{"compound": "BiMgTeO6", "space_group": "P-31c, #163", "system": "electrons in the conduction band", "method": "r2SCAN+SOC", "remark": "The undoped crystal's own electrons and holes change the coefficient by 10 μV/K or more up to 10²¹ per cm³ at 300 K, up to 10²¹ at 600 K and up to 10²¹ at 900 K, and the second set's often at heavier doping and lower temperature too. Those values, of which some even have their sign reversed, hang on the overlap, and on giving electrons and holes the same relaxation time. r2SCAN can close a real gap. HSE06 gives these bands no gap", "thermopower at 900 K for a doping level of 1e+18 cm⁻³ [uV/K]": 11, "thermopower at 900 K for a doping level of 1e+19 cm⁻³ [uV/K]": 11, "thermopower at 900 K for a doping level of 1e+20 cm⁻³ [uV/K]": 11, "thermopower at 900 K for a doping level of 1e+21 cm⁻³ [uV/K]": 11}
{"compound": "PbSe3", "space_group": "P2_1/m, #11", "system": "electrons in the conduction band", "method": "HSE06+SOC", "thermopower at 300 K for a doping level of 1e+18 cm⁻³ [uV/K]": -405, "thermopower at 300 K for a doping level of 1e+19 cm⁻³ [uV/K]": -216, "thermopower at 300 K for a doping level of 1e+20 cm⁻³ [uV/K]": -79, "thermopower at 300 K for a doping level of 1e+21 cm⁻³ [uV/K]": -42}
{"compound": "paramontroseite VO2", "space_group": "Pnma", "method": "r2SCAN+U", "remark": "has imaginary modes; without LO-TO splitting", "highest-frequency Γ mode without LO–TO splitting [1/cm]": 649, "measured": "VO2 (low-temperature phase, P21/c): highest zone-centre phonon 710 cm⁻¹ (infrared-active, E perpendicular to a_m, infrared spectroscopy)"}
{"compound": "CaB2C6", "space_group": "Fmm2", "system": "at 300 K", "method": "r²SCAN", "median phonon group velocity (heat-carrying modes, minimum-κ direction) [km s⁻¹]": 4.4, "median heat-carrier lifetime in the least thermally conductive direction [ps]": 11}
{"compound": "TiBr2", "space_group": "P-3m1, #164", "method": "r2SCAN+U+rVV10 and HSE06", "ε(0)": 4.9}
{"compound": "Zn2MnS3", "space_group": "Cc", "method": "r²SCAN", "phonon cut-off frequency ν_max [1/cm]": 339, "highest zone-centre LO frequency [1/cm]": 339, "centroid of the phonon DOS [1/cm]": 210, "Debye temperature from the first moment of the phonon density of states [K]": 402, "width of the widest forbidden frequency range between phonon bands [1/cm]": 60, "ZPE [meV atom⁻¹]": 39.0}
{"compound": "YPSe3S", "space_group": "P-1, #2", "method": "r2SCAN+rVV10", "remark": "without LO-TO splitting", "highest-frequency Γ mode without LO–TO splitting [1/cm]": 523}
{"compound": "CaB2O2(OH)4", "space_group": "C2/c, #15", "method": "r²SCAN", "atomic volume [Å3/atom]": 8.1, "measured": "volume 8.18 Å³/atom (diffraction)"}
{"compound": "RbDyS2", "space_group": "R-3m, #166", "system": "evaluated at temperature T = 300 K", "method": "r2SCAN+rVV10", "median free path ℓ of the phonons that carry heat [nm]": 28, "median velocity of the phonons responsible for heat conduction [km s⁻¹]": 2.0, "median τ of heat-carrying phonons [ps]": 14}
{"compound": "BaTaNbS6", "space_group": "P3, #143", "method": "r2SCAN and r2SCAN+rVV10", "high-frequency dielectric constant ε∞": 8.37, "ionic dielectric constant ε_ion": 10.4, "optical index n": 2.89, "linear birefringence": 0.645, "normal-incidence reflectance below the band gap": 0.236, "electronic polarizability [Å³ per formula unit]": 37.2}
{"compound": "HgCd2Se2S", "space_group": "Cmc2_1, #36", "method": "r2SCAN+rVV10 and r2SCAN", "remark": "signs depend on the cell's orientation", "d15 coefficient [pC/N]": -15.0, "d24 coefficient [pC/N]": -16.6, "d31 coefficient [pC/N]": -5.8, "d32 coefficient [pC/N]": -7.0, "d33 coefficient [pC/N]": 11.4}
{"compound": "Mg6MnS8", "space_group": "Fm-3m, #225", "method": "r²SCAN", "average on-site force constant of Mg [N/m]": 81, "average on-site force constant of Mn [N/m]": 193, "average on-site force constant of S [N/m]": 116}
{"compound": "Zn2SnSe4", "space_group": "I-4, #82", "method": "r2SCAN+rVV10", "specific heat cv at 298 K [J/g·K]": 0.294}
{"compound": "K2Cu3Ge5O14", "space_group": "P-1, #2", "method": "r2SCAN and HSE06", "vibrational frequency with the highest IR intensity [1/cm]": 758, "integrated intensity of the strongest infrared absorption band [km/mol]": 1816, "IR intensity summed over all modes [km/mol]": 12986, "highest polar LO phonon frequency [1/cm]": 927}
{"compound": "LaCu2Ge2", "space_group": "I4/mmm, #139", "method": "r²SCAN", "plasma frequency [eV]": 5.1, "r.m.s. band velocity at the Fermi level [×10⁶ m/s]": 0.79, "N_↑(EF) + N_↓(EF) [per eV per atom]": 0.28, "electron–phonon mass-enhancement parameter λ": 0.34, "transport electron-phonon coupling constant": 0.34, "phonon energy at which the cumulative transport electron-phonon coupling reaches half its total [meV]": 13}
{"compound": "CsTiCl3", "space_group": "C2/m, #12", "method": "r2SCAN+U+rVV10", "formation energy from the elements [eV atom⁻¹]": -2.12, "measured": "CsTiCl3 (P63/mmc): formation enthalpy -245.7 kcal/mol"}